Simulation summary

Experimentally, Ca2SiB2O7 (P-421m) has a volume of 10.19 Å³/atom (diffraction). Within r2SCAN meta-GGA, monoclinic Ca$_2$SiB$_2$O$_7$ in P2$_1$/c is found to have a mean atomic volume of 10 Å^3/atom. monoclinic LiHB$_2$O$_4$ in P2$_1$ was studied in r2SCAN meta-GGA, where its theoretical density equals 2.72 g/cm3 and its cohesive energy (E$_{coh}$) equals 5.68 eV atom⁻¹. Within r2SCAN meta-GGA, trigonal TiFeCo$_2$Al$_2$ in P$\bar{3}$m1 is found to have a calculated band gap E$_g$ of 0.2 eV. When Mn2O3 (Pbca) is measured, the ordered moment is 3.5 μB (for Mn, 2 K, neutron powder diffraction). rhombohedral Mn$_2$O$_3$ in R3 was studied in r²SCAN+U, where its maximum on-site magnetic moment equals 4.42 μ_B, its saturation magnetization equals 1.28 T, its Fermi-level spin polarization magnitude equals 100 % and its energy by which FM order is favored over the best competing order equals -6 meV per magnetic atom. Within GGA-PBE, PrPt2Be in P6222 (no spin) is found to have an E$_f$ of -0.9 eV atom⁻¹. hexagonal HfNF in P6$_3$/mmc was studied in r2SCAN meta-GGA, where its mean atomic volume equals 14 Å^3/atom. Within r²SCAN+rVV10, Er2MgSe4 in Fd-3m is found to have an E$_f$ of -2.0 eV atom⁻¹. In the lab, MnF2 (P42/mnm) shows a density of 3.98 g/cm³ (single crystal). tetragonal MnF$_2$ in I4/m was studied in r²SCAN+U, where its theoretical density equals 3.10 g/cm3 and its energy above the convex hull of competing phases equals 58 meV/atom. Within r²SCAN+rVV10, TlSc2O3Cl3 in P-3m1 is found to have a mean atomic volume of 17 Å^3/atom. monoclinic CuFeCl$_6$ in P2/c was studied in r²SCAN+rVV10, where its E$_f$ equals -0.9 eV atom⁻¹. Within GGA-PBE, W2N3 in I4/mmm is found to have a theoretical density of 12.13 g/cm3, an energy above the convex hull of competing phases of 201 meV/atom, a cohesive energy (E$_{coh}$) of 6.77 eV atom⁻¹ and a density of states at the Fermi level of 0.25 per eV per atom. triclinic LuCr$_2$O$_7$ in P1 was studied in r²SCAN+U, where its E$_f$ equals -2.2 eV atom⁻¹. PaF4 in P213 was studied in r2SCAN meta-GGA, where its magnetization M equals 0.2 μ_B/atom. Within rev-vdW-DF2, monoclinic LiAuI$_4$ in P2$_1$/c is found to have a calculated minimum direct band gap of 0.59 eV and a calculated electronic band gap E$_g$ with SOC included of 0.30 eV. orthorhombic LuNiO$_3$ was studied in r2SCAN meta-GGA, where its calculated band gap E$_g$ equals 0.3 eV. Within DD-RSH-CAM with spin-orbit coupling, KAg3S2 in Fd-3m is found to have a calculated lowest direct band-to-band transition energy minus band gap in DD-RSH-CAM of 0.00 eV. rhombohedral Ba$_2$FeTiO$_6$ in R$\bar{3}$m was studied in r2SCAN meta-GGA, where its calculated band gap E$_g$ equals 1.4 eV. Within PBEsol+DMFT at 600 K with a fixed double counting, paramagnetic, orthorhombic VRuAs in Pnma (double counting: fixed, kelvin: 600) is found to have a DMFT gap in the paramagnetic phase of 0.0 eV, a DMFT mass enhancement 1/Z of 2.3, a Sommerfeld constant per formula unit calculated within DMFT of 19.6 mJ/(mol K²), a maximum persistent local magnetic moment along one axis in the paramagnetic state (DMFT) of 1.2 μ_B and a largest DMFT instantaneous on-site magnetic moment (z component) of 2.22 μ_B. ZrCuZn in Imma (compare: structure) was studied in RPBE against the same structure, where its DFT-RPBE total energy minus that of the lower structure reported for this attempt equals 41 meV/atom. Within r²SCAN+U, with Eu³⁺ and U = 5 eV, EuTiTaO6 in P312 (U: 5, valence: 3) is found to have a position of the highest occupied 4f level (r2SCAN+U) of -3.7 eV and a lowest empty 4f level in r2SCAN+U of 2.1 eV. Within r²SCAN+rVV10, Pb4InTe5 in I4/mmm is found to have a theoretical density of 7.87 g/cm3, an energy above the convex hull of competing phases of 27 meV/atom, a cohesive energy (E$_{coh}$) of 3.21 eV atom⁻¹ and a density of states at the Fermi level of 0.13 per eV per atom. tetragonal MgBe$_2$MnTe$_4$ in I$\bar{4}$2m was studied in r²SCAN+rVV10, where its E$_f$ equals -0.6 eV atom⁻¹. When ZrGeTe (P4/nmm) is measured, the volume is 21.42 Å³/atom (diffraction). Within r2SCAN meta-GGA, tetragonal ZrGeTe in I4/mmm is found to have a mean atomic volume of 22 Å^3/atom. Within r2SCAN meta-GGA, orthorhombic TiNbAl$_6$ in Cmmm is found to have a mean atomic volume of 16 Å^3/atom.